Calculated properties

Ti₂C (R3̄m), (112̄0) slab, 4.6 Å thick layer | DFT (PBE) | E_surf 2.86 J m-2
monoclinic GeAs, 2D sheet, 1L | HSE06@PBE | calculated Eg (direct) 2.227 eV [experiment: bulk GeAs (monoclinic layered, C2/m): band gap = 0.8 eV (single crystal, 77 K, scanning tunnelling spectroscopy)]
Be₄CuZn (F4̄3m), Pt(Cu), 12.5% Pt-doped | DFT (PBE) | D(E) averaged from about 0.4 eV below to about 0.4 eV above EF 0.147 states/eV per atom
Mg₄SnSiO₈ (F4̄3m), Sn(Mg)⁰, 28-atom supercell, referenced to the pure elements | DFT (PBE) | ΔEf 5.18 eV
MoGeSi (Cmcm), W substituting for Mo, 25% W | WC | D(E) averaged from about 0.4 eV below to about 0.4 eV above EF 0.197 states/eV per atom
W | DFT (PBE) | D(E) averaged from about 0.4 eV below to about 0.4 eV above EF 0.486 states/eV per atom | isotropic shear modulus μ (Hill approximation) 154.8 GPa | E_VRH 396.9 GPa | stiffness matrix element C11 522.6 GPa | stiffness matrix element C12 194.5 GPa | stiffness matrix element C44 148.9 GPa [experiment: shear modulus = 150 GPa (approximate), Young's modulus = 410 GPa (wire), C11 = 501 GPa (bcc), C12 = 203 GPa (cubic, single crystal, 298 K), C44 = 160.72 GPa (bcc, single crystal, 300 K, adiabatic)]
HfTiO₄ (P2₁/m), (0 1 0) slab, 3.6 Å thick layer | DFT (PBEsol) | valence band maximum below the vacuum level 7.85 eV
InAlPSb (P3m1) | DFT (PBE) | a-axis lattice constant 4.254 angstrom | length of lattice vector c 7.136 angstrom | mass per unit volume 4.374 g/cc | average nearest-neighbor distance 2.585 angstrom | shortest nearest-neighbor distance 2.534 angstrom
C (Fd-3m), (111) surface, 14.4 Å film, hydrogen-capped | HSE06@PBE | calculated Eg (direct) 3.316 eV [experiment: bulk C (diamond, Fd-3m): smallest direct gap = 7.3 eV]
CsKCl₂ (P2₁/m) | DFT (PBEsol) | a-axis lattice constant 4.290 angstrom | lattice parameter b 6.008 angstrom | length of lattice vector c 10.96 angstrom
Si4GeC3 (P-43m), B substituting for Ge, 1 in 4 | DFT-LDA (remark: doubtful) | D(E) averaged from about 0.4 eV below to about 0.4 eV above EF 0.172 states/eV per atom
SnHfS2Te2 (P3m1) | DFT (PBE) | D(E) averaged from about 0.4 eV below to about 0.4 eV above EF 0.301 states/eV per atom
RbCu₄S₃ (P4/mmm), Cuᵢ⁰, 32-atom supercell, referenced to the pure elements | DFT (PBE) | ΔEf 0.71 eV
Si₃C (R3̄m) | DFT-LDA | D(E) averaged from about 0.4 eV below to about 0.4 eV above EF 0.189 states/eV per atom
Ca2Ti2MnO8 (C2/m), neutral O vacancy (next to 2 Ti), 26-atom cell | DFT (PBEsol) | largest atomic shift in the host crystal 0.578 angstrom
SnGe (C2/m), (1 0 0) slab, 16.1 Å thick layer | r2SCAN+rVV10 | work function 4.47 eV